Calculated properties

Q: What does DFT-PBEsol give for Ti4In2SiO (P-3m1, no. 164)?
A: The density of states at the Fermi level is 0.798 states/eV per atom.

Task: estimate the CHGNet 0.3.0 (machine-learned potential) result for anatase TiO2 (I4_1/amd, no. 141) (under biaxial strain of -0.75% in the (001) plane).
Answer: volume 11.7 Å³/atom
In the lab, unstrained TiO2 (I41/amd) shows a volume of 11.17 Å³/atom (diffraction).

Q: What does PET-MAD-S 1.6 (machine-learned potential) give for PbCdTe2 (R-3m, no. 166)?
A: The volume is 31.5 Å³/atom.

Task: estimate the SevenNet-l3i5 (machine-learned potential) result for NiFe (C2/m, no. 12) (under biaxial strain of -1.5% in the (001) plane).
Answer: energy relative to the unstrained cell 2.688 meV/atom and mean in-plane stress, positive in tension -2.599 GPa

Task: estimate the HSE06@PBE result for cubic Na3PS4 (+3% strain applied along the [111] axis).
Answer: calculated band gap 3.29 eV
Experiment gives unstrained Na3PS4 (P-421c) a band gap of 4.05 eV (powder, UV-vis diffuse reflectance).

Q: What does DFT-PBEsol give for TaNi3Cu3Ga (Pmmm, no. 47) (-2.4% strain applied along the [100] axis)?
A: The lattice constant a is 3.589 Å, the lattice constant b is 3.849 Å, the lattice constant c is 6.938 Å, the density is 10.69 g/cm³, the mean distance to the nearest neighbour is 2.483 Å and the shortest distance from Ga to its first shell of neighbours is 2.474 Å.

Task: estimate the DFT-PBEsol result for SrCaTiSnO6 (P4mm, no. 99) (remark: without LO-TO splitting).
Answer: top optical phonon 777 cm-1

Task: estimate the DFT-r2SCAN result for Hf2Nb2Mo2C5 (Cm, no. 8) (under biaxial strain of -1.6% in the (001) plane).
Answer: volume 12.0 Å³/atom

Q: What does DFT-PBE give for Pd3Fe (C2/m, no. 12)?
A: The volume is 14.7 Å³/atom.

Task: estimate the SevenNet-0 (machine-learned potential) result for Ba6PtSnO2 (P4/mmm, no. 123).
Answer: volume 33.0 Å³/atom

Task: estimate the DFT (LDA) result for an isolated sheet of Hf2ZrSnSe8 (both in-plane lattice constants changed by -0.5%).
Answer: work function 5.78 eV

Q: What does PET-MAD-S 1.6 (machine-learned potential) give for Zn4PTe2Br (Pmm2, no. 25)?
A: The volume is 26.4 Å³/atom.